GGA-PBE predicts that NiSiN2 (space group P3m1) (+3% shear strain between [11-20] and [0001]) (remark: doubtful: it includes the strain energy of another functional's geometry) has an E_strain of 1.787 meV atom⁻¹.
PBE0@PBE gives LiNbO3-type magnesium metastannate a calculated band-gap energy of 4.72 eV. Experiment gives MgSnO3 (phase not stated) an optical gap of 3.38 eV (film, direct allowed, spray-deposited from 1:1 Mg:Sn solution, annealed at 500 C, Tauc plot).
PBE+D3 predicts that Ga2NP (space group Pm) ((100)-plane biaxial strain: -1%) has a calculated band-gap energy of 0.00 eV.
GGA-PBE gives Ti2MnRu (space group P4/mmm) a cell volume per atom of 14.0 Å3/atom.
PBE0@PBE gives a two-dimensional structure of Bi3SbS6 (remark: doubtful) an ionisation energy of 6.82 eV.
r2SCAN+rVV10 gives Zr2HfC3 (space group P-3m1) a density of states within about 0.2 eV of the Fermi energy of 0.127 states/eV per atom.
SevenNet-0 (machine-learned potential) gives Al4TaC4 (space group P-3m1) a lowest Γ-point phonon frequency excluding acoustic modes (imaginary reported as negative) of 54.24 cm-1.
RPBE predicts that elemental silicon-XII ((0001)-plane biaxial strain: +1%) has a cell volume per atom of 19.0 Å3/atom. In the lab, unstrained Si (Fd-3m) shows a volume of 20.02 Å³/atom (298 K, diffraction).
PBE+D3(BJ) predicts that PdAsSe (space group Immm) has a longest Pd bond length in the first coordination shell of 2.868 angstrom.
GGA-PBE gives YV4Si2 (space group P4_2/mnm) a total magnetic moment per atom of 0.00 μB/atom.
GGA-PBE predicts that a sheet of Al2SeS (remark: doubtful) has an ionisation energy of 6.28 eV.
GGA-PBEsol predicts that CuPt-ordered InGaSb2 (space group R3m) (at 1 GPa) has an a of 4.435 angstrom, a unit-cell parameter c of 21.79 angstrom, a ρ_calc of 5.745 g/cm^3, a mean nearest-neighbor separation of 2.675 angstrom, a smallest first-neighbour distance of gallium of 2.629 angstrom and a longest Ga bond length in the first coordination shell of 2.685 angstrom.
PET-OMat-S (machine-learned potential) gives Sn4PbSi3 (space group Pmm2) (remark: without LO-TO splitting) a highest Γ-point phonon frequency of 352 cm-1.
GGA-PBE gives InGaScAlO6 (space group Cm) ((001)-plane biaxial strain: +0.75%) a cell volume per atom of 12.3 Å3/atom.
DFT-LDA gives α-gallium sesquioxide (space group R-3c) a CBM effective mass of 0.23 m0. When Ga2O3 (alpha (corundum, rhombohedral), R-3c) is measured, the electron mass is 0.297 m_e (film, in the basal plane, infrared ellipsometry).
MEAM (force field) gives FeCoNi2 (space group Pmm2) (-3% biaxial strain in the (001) plane) a cell volume per atom of 10.9 Å3/atom.
PET-OMat-S (machine-learned potential) gives RuAg2 (space group Fm-3m) (remark: without LO-TO splitting) a highest Γ-point phonon frequency of 175 cm-1.
GGA-PBEsol predicts that Pd4GeSn (space group P-6m2) has a cell volume per atom of 15.6 Å3/atom.
DFT-LDA gives ordered Sn0.5Ge0.5N (space group Ima2) a CBM effective mass of 0.27 m0.
GGA-PBE gives ordered SrTi0.5Hf0.5O3 (space group P4/mmm) (remark: doubtful) a CBM effective mass of 0.67 m0.
PW91 predicts that ordered Sc0.4In0.2Al0.4N (space group C2/m) has a calculated minimum direct band gap of 1.623 eV.
HSE gives HgB2TiO6 (space group R-3) ((0001)-plane biaxial strain: +1.5%) a calculated band-gap energy of 3.75 eV.
PET-OMat-S (machine-learned potential) gives TaW4 (space group C2/m) ((001)-plane biaxial strain: +1.2%) an E_strain of 6.007 meV atom⁻¹ and a mean in-plane stress σ∥ (positive = tensile) of 4.886 GPa.
r²SCAN gives SnC7 (space group P-43m) a Voigt-Reuss-Hill Poisson ratio ν_VRH of 0.204, a Vickers hardness (empirical model) of 31.06 GPa, a vL (polycrystal) of 10.29 km s⁻¹, a polycrystalline transverse sound velocity of 6.280 km s⁻¹ and a Debye temperature ΘD from the average sound velocity of 1029 K.
rev-vdW-DF2 predicts that Ge2SbGaTe5 (space group P3m1) (pressure: 4 GPa) has a ΔV/V0 of -7.500 %.
GGA-PBEsol predicts that Au4AgIn2Sn (space group Pmm2) (-1.5% uniaxial strain along [100]) has a density of states within about 0.2 eV of the Fermi energy of 0.319 states/eV per atom, an E_strain of 0.578 meV atom⁻¹ and a uniaxial stress (+ tensile, − compressive) of -0.666 GPa.
r2SCAN+D3(BJ) predicts that Si4C3Ge (space group Amm2) (-1% uniaxial strain parallel to [001]) has a density of states within about 0.2 eV of the Fermi energy of 0.091 states/eV per atom.
GGA-PBE predicts that CuGaAsCl (space group I2_12_12_1) ((100)-plane biaxial strain: -1.6%) has an E_strain of 2.074 meV atom⁻¹ and a mean in-plane stress σ∥ (positive = tensile) of -0.848 GPa.
MACE-MPA-0 (machine-learned potential) gives FeAu2Ni (space group P4/mmm) (remark: not the ground state) an elastic stiffness c44 of 81.38 GPa, a Voigt-Reuss-Hill Poisson ratio ν_VRH of 0.354, a vL (polycrystal) of 3.965 km s⁻¹, a polycrystalline transverse sound velocity of 1.884 km s⁻¹ and a Debye temperature ΘD from the average sound velocity of 256.2 K.
SevenNet-l3i5 (machine-learned potential) predicts that trivanadium silicide (space group Fm-3m) has a formation energy per atom of -0.39 eV atom⁻¹. In the lab, V3Si (A15, Pm-3n) shows a formation enthalpy of -37 kcal/mol (298 K).
r²SCAN gives rock-salt VC (space group Fm-3m) (-1.6% biaxial strain in the (001) plane) a cell volume per atom of 8.7 Å3/atom. In experiments on unstrained VC (Fm-3m), the volume is 9.14 Å³/atom (diffraction).
r²SCAN gives Na4MnN2S (space group P4/mmm) a calculated band-gap energy of 0.00 eV.